PET-MAD-S 1.6 (machine-learned potential) run on dihafnium selenide (space group P6_3/mmc, No. 194) finished: cell volume per atom = 21 Å³ per atom
PET-OMat-S (machine-learned potential) run on Ti2IrPtNi2Al2 (space group P-4m2) finished: cell volume per atom = 14 Å³ per atom
PET-OMat-S (machine-learned potential) run on Co2BiSbO6 (space group R-3, No. 148) finished: cell volume per atom = 14 Å³ per atom
GGA-PBEsol run on orthorhombic zinc germanium dinitride (space group Pna2_1, No. 33), +0.75% uniaxial strain along [100] finished: cell volume per atom = 11 Å³ per atom; vs experimental value: unstrained ZnGeN2 (Pna21): volume = 11.40 Å³/atom (diffraction)
OFR2 run on Zr2C (space group P-3m1) finished: cell volume per atom = 17 Å³ per atom
r²SCAN run on GeSc2Te4 (space group I-4m2, No. 119) finished: cell volume per atom = 29 Å³ per atom
GGA-PBEsol run on FeNi3S4 (space group P-43m, No. 215), +1% biaxial strain in the (001) plane finished: cell volume per atom = 16 Å³ per atom
MEAM (force field) run on VPd2 (space group Immm, No. 71), +2% biaxial strain in the (010) plane finished: cell volume per atom = 15 Å³ per atom; vs experimental value: unstrained VPd2 (Immm): volume = 14.18 Å³/atom (diffraction)
PET-OMat-S (machine-learned potential) run on CuGe2As3 (space group Imm2, No. 44) finished: cell volume per atom = 23 Å³ per atom
GFN1-xTB (tight binding) run on ordered AlP0.8Sb0.2 (space group R3m, No. 160) finished: cell volume per atom = 22 Å³ per atom
vdW-DF-C09 run on Li2PtH6 (space group Fm-3m) finished: cell volume per atom = 8 Å³ per atom
PET-OMAD-S (machine-learned potential) run on Ag2Bi2ZrO4Se2 (space group I4/mmm, No. 139), +1.5% biaxial strain in the (001) plane finished: cell volume per atom = 16 Å³ per atom
GGA-PBEsol run on SnVF5 (space group Immm, No. 71), spins alternating (001) planes finished: cell volume per atom = 16 Å³ per atom
PET-OMat-S (machine-learned potential) run on Ti4N3SO (space group Cm, No. 8), +0.8% biaxial strain in the (001) plane finished: cell volume per atom = 12 Å³ per atom
PET-OMat-S (machine-learned potential) run on Au6ZnGa (space group Fmmm, No. 69) (remark: doubtful: it relaxed to a cell whose proportions differ from the given one's by over 8%) finished: cell volume per atom = 17 Å³ per atom
r2SCAN+SOC run on Mo2NiPt (space group Pmm2, No. 25) finished: cell volume per atom = 14 Å³ per atom
SevenNet-l3i5 (machine-learned potential) run on tantalum(IV) selenide (space group P4_2/mnm, No. 136) finished: cell volume per atom = 24 Å³ per atom; vs experimental value: TaSe2 (P63/mmc): volume = 21.67 Å³/atom (diffraction)
PET-OMat-S (machine-learned potential) run on TiFePt2 (space group I4/mmm, No. 139) finished: cell volume per atom = 14 Å³ per atom
MACE-MPA-0 (machine-learned potential) run on Ce2FeGe4 (space group Amm2, No. 38), -1% uniaxial strain along [100] finished: cell volume per atom = 20 Å³ per atom
HSE06+D3 run on hcp argon, at 4 GPa finished: cell volume per atom = 27 Å³ per atom
GGA-PBEsol run on Ag5BiO5 (space group C2/m), -0.8% biaxial strain in the (001) plane finished: cell volume per atom = 14 Å³ per atom
SevenNet-0 (machine-learned potential) run on Rh3Co13 (space group Cmm2, No. 35), -1% biaxial strain in the (010) plane finished: cell volume per atom = 11 Å³ per atom
GGA-PBEsol run on Hf4MgC2As (space group P-6m2, No. 187) finished: cell volume per atom = 17 Å³ per atom
r²SCAN run on MgCo2BiO6 (space group R3, No. 146), at 8 GPa finished: cell volume per atom = 10 Å³ per atom
GGA-PBEsol run on ZnBi2O4 (space group C2/m, No. 12) finished: cell volume per atom = 15 Å³ per atom
rigid-ion Morse (force field) run on CaIrO3-type diiron trioxide finished: cell volume per atom = 9 Å³ per atom; vs experimental value: Fe2O3 (R-3c): volume = 10.06 Å³/atom (diffraction)
r²SCAN run on indium mononitride finished: cell volume per atom = 16 Å³ per atom; vs experimental value: volume = 15.39 Å³/atom (diffraction)
r²SCAN run on ScZr5N6 (space group C2/m, No. 12), at 4 GPa finished: cell volume per atom = 12 Å³ per atom
MS1 run on Ti2Ni4SnGa (space group P4/mmm, No. 123) finished: cell volume per atom = 13 Å³ per atom
GGA-PBEsol run on ordered BeSnP1.5Sb0.5 (space group C2, No. 5) finished: cell volume per atom = 21 Å³ per atom
DFT-LDA run on Pd3FePt4 (space group P4/mmm, No. 123) finished: cell volume per atom = 14 Å³ per atom
GGA-PBEsol run on Mn3Pd7 (space group C2/m, No. 12), spins ferromagnetic finished: cell volume per atom = 14 Å³ per atom